DFT results

Q: What does DFT-PBEsol give for CaTi2GeO6 [Fm-3m] (at 9 GPa) (remark: doubtful)?
A: The harmonic average of the effective mass of holes over crystal directions is 1.224 m₀.

Task: estimate the MACE-MPA-0 (machine-learned potential) result for orthorhombic Cs₄InVP₄ [I222] (+2.25% shear strain between [010] and [100]).
Answer: elastic strain energy 0.775 meV atom⁻¹ and shear stress σs 0.315 GPa

Task: estimate the PET-OMat-S (machine-learned potential) result for monoclinic PtNiGeSi [Pm].
Answer: frequency of the lowest Γ-point optical mode (negative values denote imaginary frequencies) 70.63 cm^-1

Task: estimate the MACE-MPA-0 (machine-learned potential) result for hexagonal ZrCo₆Si₂Ge₄ [P6̄m2].
Answer: mean atomic volume 13 Å3/atom

Measurements on Ti0.8Hf0.2N (alloy, Fm-3m) find a Young's modulus of 447 GPa (film, Berkovich nanoindentation).
Task: estimate the PET-OMat-S (machine-learned potential) result for HfTi4N5 [I4/m].
Answer: G_VRH 145.6 GPa, aggregate Young's modulus Y (VRH) 368.9 GPa, stiffness matrix element C11 486.2 GPa, stiffness matrix element C12 154.7 GPa, stiffness matrix element C13 142.1 GPa and stiffness matrix element C33 525.4 GPa

Q: What does optB88-vdW give for hexagonal YPbNI₂ [P6̄m2] (remark: doubtful)?
A: The electronic density of states near the Fermi level (within about 0.2 eV) is 0.248 states/eV per atom.

Task: estimate the HSE06+D3(BJ) result for orthorhombic ordered Ga₀.₂₅Al₀.₇₅As₀.₇₅Sb₀.₂₅ [Ima2].
Answer: calculated bandgap 1.3 eV

Q: What does DFT-r2SCAN give for tetragonal AgCu [P4/mmm] (+3% uniaxial strain along [001], other dimensions held) (remark: doubtful: the k-mesh, or the interpolation on it, may be too coarse)?
A: The elastic strain energy is 5.645 meV atom⁻¹ and the σ (uniaxial, tension positive) is 4.267 GPa.

Q: What does DFT-PBE give for tetragonal BaCrSb₂ [I4/mmm]?
A: The electronic density of states near the Fermi level (within about 0.2 eV) is 0.764 states/eV per atom and the largest on-site spin moment is 3.280 μB.

Task: estimate the HSE06@PBE result for an atomically thin sheet of GeSb₂Te₄.
Answer: calculated bandgap 0.7 eV

Q: What does DFT-PBE give for tetragonal ordered MgS₀.₄Se₀.₄Te₀.₂ [I4̄m2]?
A: The frequency of the lowest Γ-point optical mode (negative values denote imaginary frequencies) is 46.94 cm^-1.

Task: estimate the DFT-PBE result for orthorhombic Pb₄C₃Ge [Amm2].
Answer: formation enthalpy 1.3 eV per atom

In experiments on ZnTe (P63mc) at ambient pressure, the volume is 27.59 Å³/atom (diffraction).
Task: estimate the MACE-MPA-0 (machine-learned potential) result for wurtzite ZnTe [P63mc] (at 4 GPa).
Answer: mean atomic volume 28 Å3/atom

Q: What does DFT-PBE give for orthorhombic BiSbO₂Te₂ [Cmmm] (at 6 GPa)?
A: The electronic density of states near the Fermi level (within about 0.2 eV) is 0.324 states/eV per atom.

Q: What does DFT-PBE give for monoclinic Hf₅C₂N₃ [C2/m] (-4.5% biaxial strain in the (001) plane, other dimensions held)?
A: The electronic density of states near the Fermi level (within about 0.2 eV) is 0.215 states/eV per atom and the half-trace of the in-plane stress tensor (compression negative) is -37.12 GPa.

Q: What does PET-OMat-S (machine-learned potential) give for cubic ErScAuGa [F4̄3m]?
A: The G_VRH is 20.99 GPa, the aggregate Young's modulus Y (VRH) is 58.01 GPa, the stiffness matrix element C11 is 105.0 GPa, the stiffness matrix element C12 is 69.88 GPa, the stiffness matrix element C44 is 23.64 GPa and the ν (Hill average) is 0.382.

Task: estimate the DFT-r2SCAN result for rhombohedral ordered GaTe₀.₅S₀.₅ [R3̄m] (+0.5% biaxial strain in the (10-10) plane).
Answer: ε⊥ (normal to the (101̄0) plane) -0.458 %

Task: estimate the rev-vdW-DF2 result for trigonal SrSnCO [P3m1] (remark: doubtful: the gap is so narrow that the bands may be inverted).
Answer: harmonic average of the effective mass of holes over crystal directions 1.429 m₀

Q: What does PET-OMAD-S (machine-learned potential) give for orthorhombic ZrTaTi₂Si₄ [Cmmm]?
A: The frequency of the lowest Γ-point optical mode (negative values denote imaginary frequencies) is 61.15 cm^-1.

Task: estimate the MACE-MPA-0 (machine-learned potential) result for ZnSc2SiO6 [I4/m].
Answer: formation enthalpy -2.7 eV per atom

Q: What does PET-OMat-S (machine-learned potential) give for ZrTi2PtSi4 [Pm]?
A: The mean atomic volume is 16 Å3/atom.

Task: estimate the SevenNet-l3i5 (machine-learned potential) result for tetragonal Ba₂HfReO₆ [P4/mmm].
Answer: bulk modulus B0 172 GPa

Task: estimate the PET-OMat-S (machine-learned potential) result for AuCuIn2 [P-3m1].
Answer: stiffness matrix element C44 25.84 GPa and ν (Hill average) 0.404

Q: What does DFT (LDA) give for rutile VO₂ [P4₂/mnm]?
A: The total magnetic moment per atom is 0.3 Bohr magnetons per atom.